Calculated properties

Crystal, Space group, Case, Method, Remark, Result, measured
the aqueous equilibrium [Ga(H2O)6]³⁺ + Cl⁻ ⇌ [GaCl(H2O)5]²⁺ + H2O, -, -, PBE0-D3(BJ)/SMD//B3LYP-D4 with 12 explicit outer waters, the same calculation in ωB97M-V/SMD missed its lab check; the method's mean absolute error on like measurements is 2.2 log units, log10 of the binding constant at 25 °C -3.3, -
"V/1T-SnS₂ monolayer with one upper-face S monovacancy (one V atom, no substrate)", -, -, r2SCAN+rVV10, this method missed its lab check, "binding energy (at its deepest site, against the free atom, positive if bound) 6.44 eV; energy relative to the free atom (at the transition state for passing through) -3.73 eV; energy relative to bulk V (at its deepest site) -1.53 eV; energy relative to bulk V (at the transition state for passing through) 1.19 eV; energy relative to an adatom on the pristine sheet (at its deepest site) -1.93 eV; energy relative to an adatom on the pristine sheet (at the transition state for passing through) 0.78 eV", -
"Br-adsorbed Ge(100) (θ = 9.4 Br/nm², clean starting surface: p(2×2), buckled dimers)", -, "reaction Br(g) → Br(surface), lateral cell area of 1.28 nm²", r2SCAN+rVV10, "this method missed its lab check on metals; a rebuilt layer, which a real surface needn't reach", mean reaction energy (from zero up to this coverage) -2.76 eV, -
"fluorinated wurtzite ZnO(10-10), with 11.9 F per nm²", -, "O atom (in ClMoO2; bonded to Mo) of reacted MoO2Cl2 (split into ClMoO2 (on F, O and Zn) and Cl (on Zn)), surface coverage 0.75 nm⁻²", r2SCAN on r2SCAN+rVV10 geometries, "the surface is metastable, as it has a lower form; other products may be lower", Bader charge of O (ground state) -0.71 e, -
*CH₂CCC + *O → *CHCCC + *OH on Ru(0001), -, -, r2SCAN+rVV10//rev-vdW-DF2, the same calculation in rev-vdW-DF2 missed its lab check, activation barrier from the separately adsorbed reactants 1.80 eV, -
HfReSi, P6̄2m, -, DFT-r2SCAN, -, lattice constant a 6.936 Å; lattice constant c 3.382 Å, "a = 6.924, c = 3.389 Å (X-ray powder diffraction)"
Cu_Ni defect 5.0 Å beneath the Ni/Si-terminated (010) surface of NiSi, -, "shortest axis b, longest axis c", rev-vdW-DF2, this method missed its lab check on pure metals, "substitution energy (Cu taken from solid Cu, Ni returned to ferromagnetic solid Ni) 1.28 eV", -
amorphous Si3N4 with 4.3 NH2 and 4.3 NH per nm², -, "reaction [C2H3O2]* + Ru(C6H6)(chd) → [C2H3O2]Ru(C6H6)* + chd (Ru(C6H6)(chd) = (benzene)(1,3-cyclohexadiene)ruthenium) at a full inhibitor layer of acetic acid (bound by AcOH + NH2* → C2H3O2* + NH3; 4.3 per nm²), 1.16 nm² cell", optB88-vdW//r2SCAN+rVV10, "not checked against measurements; from a constrained structure, not a true saddle; its edge-sharing tetrahedra may be unusually reactive; one patch of a glass that a learned potential made; the slab has a lower form; the true top may be higher", transition-state energy (relative to the separated reactants) 2.33 eV; activation barrier (from the adsorbed state) 3.35 eV, -
"silanol-terminated SiO₂(101) in the α-cristobalite structure, αOH = 4.9 OH/nm² (single silanols only)", -, "reaction O-SiH(NMe2)2* → O-SiH(NMeCH2)* + HNMe2 (hydrogen transfer between ligands; following O-H* + SiH(NMe2)3 → O-SiH(NMe2)2* + HNMe2; the grafted Si is bonded to one O of the surface), 1.63 nm² slab cell", ωB97M-V//r2SCAN+rVV10 with a CCSD(T) cluster correction, not checked against measurements; other bonds change too, "reaction energy (to the separated products) 2.69 eV; reaction energy (to the adsorbed products, before desorption) 1.49 eV; desorption energy of the gaseous product 1.21 eV", -
"loss of one Br atom from adsorbed MoOBr₃ to the Mo(110) surface, leaving MoOBr₂* and Br*, at a carbon precoverage of 8.9 atoms per nm²", -, simulation cell of 1.12 nm² in the surface plane, rev-vdW-DF2, the layer has a lower arrangement that the search missed; the surface itself rearranges; may include a further rebuilding of the surface, Mo-Br distance in the transition state (breaking bond) 3.15 Å; magnitude of the transition state's imaginary frequency (rigid slab) 44 cm-1; net Bader charge on the adsorbate in the transition state -1.77 e; zero-point correction to the forward barrier -0.01 eV, -
adsorbed N₂ on N/Ti-terminated TiN(100), -, -, detailed balance with unit sticking on optB88-vdW//rev-vdW-DF2, the same calculation in rev-vdW-DF2 missed its lab check on binding energies, log10 of the desorption rate constant in s⁻¹ (200 °C) 9.9; log10 of the desorption rate constant in s⁻¹ (300 °C) 10.7; log10 of the desorption rate constant in s⁻¹ (400 °C) 11.3, -
C-for-O substitution in the Mo(110)/a-Al₂O₃/Mo(110) stack (excess O: 6.2 nm⁻²), -, "N = 8.9×10¹³ cm⁻², 0.9 Å from the electrode's outermost plane at interface 1, site with 1 Al and 3 Mo bonds", LAK, one site in one model; the defect moves or rebonds away from this site; includes another atom's leaving its site, number of Bader electrons that the electrode gains from the defect -0.44; Bader charge of the C atom -1.91 e, -
activated complex in the gas-phase protolytic reaction TiBr₄ + CH₃CH(CH₃)OH → Ti(CH₃CH(CH₃)O)Br₃ + HBr, -, via the spin-singlet route, ωB97X-D3(BJ), -, Ti-Br distance (breaking bond) 2.90 Å; Ti-Br Mayer bond order (breaking bond) 0.44; H-O distance (breaking bond) 1.32 Å; H-O Mayer bond order (breaking bond) 0.27; Ti-O distance (forming bond) 1.85 Å; Ti-O Mayer bond order (forming bond) 0.81, -
gas-phase reaction BMe2(iPr) → BHMe2 + propene, -, -, ωB97M-V//PBE0-D3(BJ), this method missed its lab check, activation enthalpy at 298 K (one step) 135.2 kJ/mol; Gibbs energy of activation at 298 K and 1 bar (one step) 143 kJ/mol; Gibbs energy of activation at 500 K and 1 bar (one step) 147 kJ/mol; Gibbs energy of activation at 700 K and 1 bar (one step) 152 kJ/mol, -
"wurtzite AlN:Mg,Zr (12.5 cation% Mg, 12.5 cation% Zr, dopants filling adjacent basal cation planes sequentially)", -, "relaxed lattice, Al₃₆Mg₆Zr₆N₄₈ simulation cell, single ferroelectric domain", DFT-HSE06, not checked against measurements, elastic constant C11 333 GPa; elastic constant C12 122 GPa; elastic constant C13 113 GPa; elastic constant C33 313 GPa; elastic constant C44 76 GPa, -
CuAu-ordered Ga₀.₅Al₀.₅As, -, "substitutional titanium on the aluminum site, ordered alloy, chemical potentials referenced to the elemental phases", DFT-HSE06, a hybrid suits this metal reservoir poorly; not checked against measurements, formation energy with Fermi level in mid gap 0.64 eV; most stable charge with Fermi level in mid gap 0.00 e; formation energy with Fermi level at valence band top (charge +1) 0.16 eV; formation energy with Fermi level at valence band top (charge 0) 0.64 eV; formation energy with Fermi level at valence band top (charge -1) 2.09 eV, -
gaseous NiCpF, -, name: (cyclopentadienyl)fluoronickel, ωB97M-V//ωB97X-D3(BJ), -, change in the anion's energy on relaxing from the neutral's geometry -0.21 eV, -
substitutional CH at the Te site in a freestanding GaTe monolayer, -, -, DFT-HSE06, such values missed their lab check, transition level above valence band (0/-1) 0.49 eV; transition level below conduction band (0/-1) 1.69 eV; transition level relative to the vacuum level (0/-1) -5.24 eV, -
L12 zirconium trialuminide, Pm3̄m, "orientation-averaged, single crystal, diffuse surface scattering (p = 0)", r2SCAN + a Boltzmann size-effect model, not checked against measurements; its bulk resistivity comes from a calculation that missed its lab check, square-wire resistivity at 295 K (5 nm wide) 28.6 μΩ cm; square-wire resistivity at 295 K (10 nm wide) 19.1 μΩ cm; square-wire resistivity at 295 K (20 nm wide) 14.2 μΩ cm; square-wire resistivity at 295 K (50 nm wide) 11.5 μΩ cm, -
amorphous In-Ga-Zn oxide (In:Ga:Zn = 1:1:2), -, "Ga atom (bonded to 4 O at 1.81 to 1.89 Å) (the lower in coupling of 2 such), defect-free, quenched sample 2", LAK on r2SCAN geometries, such values missed their lab check; a learned potential made the glass, quadrupole coupling C_Q of ⁷¹Ga -12.6 MHz, -
"H/Si(111) surface, H-covered everywhere but the reaction site", -, "reaction B2H6(g) → BH3* + BH3(g) (dissociative adsorption) at two neighbouring top atoms (bare Si and bare Si), 1.15 nm² slab cell", HSE06-D3(BJ)//r2SCAN+rVV10, not checked against measurements, adsorption energy before reaction (negative if bound) -0.37 eV; reaction energy (from the separated reactants to the separated products) 0.88 eV, -
"borophosphosilicate glass (Si₂₈B₆P₄O₇₅, B:P:Si = 3:2:14)", -, "one CO2 molecule, deepest energy well in a single cell, centered 2.71 Å from the closest atom of the undisturbed matrix, with a closest contact of 2.77 Å between C and O", r2SCAN+rVV10, not checked against measurements; the glass is a bond-switching model, "solution energy (from the free gas, negative if bound) -0.52 eV; zero-point correction to the solution energy 0.03 eV", -
Zr-doped wurtzite GaN with Zr on 12.5% of cation sites and charge-compensating vacancies on 4.17% of cation sites, -, "zero external stress, single Ga₄₀Zr₆N₄₈ SQS cell, lowest-lying free (unconstrained) switching path found, 48-f.u. cell", DFT (LDA), not checked against measurements, switching barrier 87.4 meV per formula unit, -
gaseous Te(SH)2, -, name: bis(sulfanyl)tellurium, ωB97M-V without VV10//ωB97X-D3(BJ), -, dipole moment 0.49 D, -